| Compound | Symmetry | System | Method | Remark | Result | experimental value |
|---|---|---|---|---|---|---|
| K2TaNbO6 | R3m | +2.25% biaxial strain in the (0001) plane, other dimensions held | GGA-PBE | - | ΔE vs. the undeformed cell 10.85 meV per atom; direction-averaged in-plane stress σ_ip (positive for tension) 5.742 GPa | - |
| GaInNAs | R3m, rhombohedral | - | PET-OMat-S (machine-learned potential) | - | bulk modulus 80 GPa | - |
| ordered Sn0.5Ge0.5 | R3m, rhombohedral | - | GGA-PBEsol | - | cell volume per atom 28.7 Å³ per atom | - |
| Ni3Co3FeMn | P4mm, tetragonal | +4.5% axial strain in the [001] direction | r²SCAN | - | density of states within about 0.2 eV of the Fermi energy 0.703 states/eV per atom; degree of spin polarisation around E_F -56.46 %; highest spin magnetic moment among all atomic sites 3.371 μB | - |
| PdCoGeSi | Pm, monoclinic | - | PET-OMat-S (machine-learned potential) | without LO-TO splitting | highest-frequency Γ mode without LO–TO splitting 394 cm^-1 | - |
| w-BN | P63mc | - | PBE0+D4 | - | calculated E_g^dir 10.73 eV | BN (hexagonal (layered), P63/mmc): smallest direct gap = 6.42 eV (film, 300 K, photocurrent excitation spectroscopy) |
| magnesium thiochromite | Fd-3m, cubic | - | LAK | - | highest spin magnetic moment among all atomic sites 3.079 μB | - |
| WSSe | Cm, monoclinic | -1.6% (100) biaxial strain | PBE+D3(BJ) | doubtful | conduction-band effective mass 0.44 m_0 | - |
| matlockite-type BaFI | P4/nmm, tetragonal | uniaxial strain ∥ [110]: -2.25%, transverse dimensions constant | PBE+D3(BJ) | - | calculated VBM–CBM gap 4.08 eV | - |
| SnGeS2Se2 | - | sheet | GGA-PBEsol | doubtful | CBM depth below vacuum 5.83 eV | - |
| HfAl2BaO6 | Imm2, orthorhombic | - | SevenNet-0 (machine-learned potential) | without LO-TO splitting | highest-frequency Γ mode without LO–TO splitting 754 cm^-1 | - |
| VWSe2Te2 | P3m1, trigonal | - | DFT-LDA | doubtful: it includes the strain energy of another functional's geometry | E_f -0.41 eV/atom | - |